Hf₂S₆Zr [C2/m] by LDA (remark: doubtful: it includes the strain energy of another functional's geometry) -> ΔEf -1.71 eV atom⁻¹
scheelite-type YVO4 [I41/a] by PBE (remark: doubtful: it includes the strain energy of another functional's geometry) -> ΔEf -2.96 eV atom⁻¹
Ge7Si5 [Cm] by r2SCAN -> ΔEf 0.03 eV atom⁻¹
diantimony triselenide [Pnma] by rev-vdW-DF2 -> ΔEf -0.24 eV atom⁻¹; vs experiment: formation enthalpy = -128 kJ/mol (at 298.15 K, by direct synthesis calorimetry)
ditantalum pentoxide [Pmmn] by PBE -> ΔEf -2.88 eV atom⁻¹; vs experiment: Ta2O5 (phase not stated): formation enthalpy = -489 kcal/mol (298 K)
L11 PtCu [R-3m] by PBE -> ΔEf -0.16 eV atom⁻¹
CoNi [R3̄m] by optB88-vdW -> ΔEf 0.01 eV atom⁻¹
ordered Ta₀.₅Nb₀.₅As [Imm2] by rSCAN (remark: doubtful: it includes the strain energy of another functional's geometry) -> ΔEf -0.74 eV atom⁻¹
Y2TaNbO8 [C2] by LDA (remark: doubtful: it includes the strain energy of another functional's geometry) -> ΔEf -3.62 eV atom⁻¹
AlInO₃ [R3c] by r2SCAN (remark: doubtful: it includes the strain energy of another functional's geometry) -> ΔEf -2.49 eV atom⁻¹
Sb2STe2 [R3m], sheet, 1 layer by PET-OMAD-S+D3(BJ) (machine-learned potential) -> ΔEf -0.04 eV atom⁻¹
ordered Sn₀.₅Ge₀.₅ [P6₃mc] by PBEsol -> ΔEf 0.04 eV atom⁻¹
β-trigermanium tetranitride [P6₃/m] by r2SCAN (remark: doubtful: it includes the strain energy of another functional's geometry) -> ΔEf -0.17 eV atom⁻¹; vs experiment: Ge3N4 (phase not stated): formation enthalpy = -15.7 kcal/mol (298 K)
AlGaMg₂O₈Sc₂ [Pm] by rSCAN (remark: doubtful: it includes the strain energy of another functional's geometry) -> ΔEf -3.23 eV atom⁻¹
AlBiLaO₆Sc [I4̄] by PBEsol -> ΔEf -2.90 eV atom⁻¹
As₃C₄La₄PZn₈ [I4mm] by PBE -> ΔEf -0.22 eV atom⁻¹